* orthorhombic Au3Bi in Pmmn, (100) surface plane, 11.6 Å film: DFT (PBE) workfunction 4.62 eV
* hexagonal MnBi in P63/mmc, (10-10) surface plane, 7.5 Å film: DFT (PBE) workfunction 4.33 eV
* MoSn2S6 in R-3, sheet, 1 layer: rev-vdW-DF2 workfunction 6.23 eV
* rhombohedral GaAl7 in R-3m, (11-20) surface plane, 6.9 Å film: DFT-LDA workfunction 4.23 eV
* GeTe in P63/mmc, (10-10) surface, 18.4 Å film: DFT (PBEsol) workfunction 4.44 eV; vs measured: GeTe (R3m): work function 4.8 eV (2e+20 carriers per cm³, p-type, from Al-Al2O3-GeTe junction, tunnelling)
* hcp Co, (0001) surface plane, 15.8 Å film: DFT (PBEsol) workfunction 5.12 eV; vs measured: work function 5.1 eV (hcp, (0001) face, 300 K, photoemission)
* TaNi2 in I4/mmm, (110) surface, 11.2 Å film: DFT (PBE) workfunction 4.71 eV
* MnP-type MoAs in Pnma, (100) surface, 12.1 Å film: DFT (PBE) workfunction 4.72 eV
* L12 LuGa3, (111) surface plane, 7.2 Å film: r2SCAN meta-GGA workfunction 4.16 eV
* monoclinic Ru2PtNi in Cm, (010) surface plane, 4.0 Å film: DFT (PBEsol) workfunction 4.83 eV
* AuO2, (001) slab, about 7 Å thick, with Sb for the outermost Au: r2SCAN meta-GGA (remark: doubtful) workfunction 6.08 eV
* CuZr2, (001) slab, about 11 Å thick: r2SCAN meta-GGA workfunction 3.85 eV
* rock-salt ZrN, (110) surface plane, 11.3 Å film: DFT (PBEsol) workfunction 2.85 eV; vs measured: ZrN (Fm-3m): work function 3.9 eV
* orthorhombic HfNiSi2 in Pmn21, (100) surface plane, 5.7 Å film: vdW-DF workfunction 4.11 eV
* tetragonal IrCoSi4 in P4/mmm, (101) surface plane, 12.8 Å film: r2SCAN meta-GGA workfunction 5.15 eV
* FeB-type MnB, (001) surface plane, 6.1 Å film: vdW-DF-C09 workfunction 4.79 eV